Computed values

| compound | space group | case | method | remark | result | experiment |
|---|---|---|---|---|---|---|
| ScTiP2 | R-3m | at a pressure of 10 GPa | r2SCAN | - | volume 16 Å³/atom | - |
| IrGe | Pnma | - | PBEsol | - | density of states within about 0.4 eV of the Fermi level 0.530 states/eV per atom; highest zone-centre vibration of the computed cell 260.7 cm⁻¹ | - |
| In2AlGaN3As | Pm | - | HSE12s | - | volume 15 Å³/atom | - |
| MnZn2CoSe4 | P-42m | - | PBEsol | doubtful | bulk modulus 31 GPa | - |
| Ta5W | P4/mmm | - | SevenNet-l3i5 (machine-learned potential) | - | volume 18 Å³/atom | - |
| RbMgSbCl6 | P312 | - | r2SCAN+rVV10 | - | calculated smallest direct gap 3.807 eV | - |
| tetragonal lanthanum vanadate | I41/amd | - | PET-OMAD-S+D3(BJ) (machine-learned potential) | - | mean lattice thermal conductivity at 300 K 3.773 W/(m K); lattice thermal conductivity across the c axis at 300 K 2.968 W/(m K); lattice thermal conductivity along the c axis at 300 K 5.381 W/(m K); mean lattice thermal conductivity at 300 K with a single isotope of each element 3.776 W/(m K) | - |
| Hg5MgSe2Te4 | P3m1 | - | r2SCAN+rVV10 | - | calculated band gap 0.0 eV | - |
| HfMoCo4 | F-43m | - | r2SCAN | - | volume 12 Å³/atom | - |
| WOI4 | I4/m | - | rVV10 | - | lowest optical phonon at the zone centre (negative if imaginary) 50.66 cm⁻¹ | - |
| NaScMnCl6 | P312 | - | r2SCAN | doubtful | hole mass (harmonic mean over directions) 3.050 m_e | - |
| Ru3CN2 | Amm2 | in the Ta3CN2 lattice | PET-OMat-S (machine-learned potential) | - | lowest optical phonon at the zone centre (negative if imaginary) -174.8 cm⁻¹ | - |
| ScPd2ZnGa2 | P-3m1 | - | N12 | - | density of states within about 0.2 eV of the Fermi level 0.536 states/eV per atom | - |
| MgGeP2O8 | C2/m | - | r2SCAN | - | volume 10 Å³/atom | - |
| SnWMoS6 | Cm | - | rVV10 | - | volume 20 Å³/atom | - |
| CdTiTeO6 | P312 | - | LDA | - | calculated smallest direct gap 2.505 eV | - |
| La2LiZnSi2 | P-6m2 | - | MS2 | - | density of states within about 0.2 eV of the Fermi level 0.580 states/eV per atom | - |
| Sn3GeSi6 | R3m | +2.25% shear deformation between [0001] and [11-20] | PET-MAD-S 1.6+D3(BJ) (machine-learned potential) | without LO-TO splitting | highest zone-center phonon frequency 469 cm-1 | - |
| Ba3Ti2O7 | Fmm2 | uniaxially strained by -1.5% along [010] | RS-DDH+SOC | - | calculated band gap 4.4 eV | - |
| SrRhSn | P4/nmm | - | r2SCAN | - | phonon-limited resistivity at 300 K 36 μΩ cm | - |
| TiGeO4 | P21/c | - | r2SCAN | - | lowest optical phonon at the zone centre (negative if imaginary) 87.10 cm⁻¹; mean lattice thermal conductivity at 300 K 11.77 W/(m K); mean lattice thermal conductivity at 300 K with a single isotope of each element 11.91 W/(m K) | - |
| PdIn | Pm-3m | uniaxially strained by +0.8% along [110] | PBEsol | without LO-TO splitting | highest zone-center phonon frequency 149 cm-1 | - |
| Ag2GeS3 | Cmc21 | - | PBE0 | - | calculated band gap 2.4 eV | band gap = 2.04 eV (powder, UV-vis diffuse reflectance) |
| NaZnSeH | R-3m | - | PBEsol | - | lowest optical phonon at the zone centre (negative if imaginary) 48.62 cm⁻¹; mean electronic relative permittivity 5.226; long-wavelength refractive index (mean over directions) 2.286; birefringence (extraordinary less ordinary index) -0.292 | - |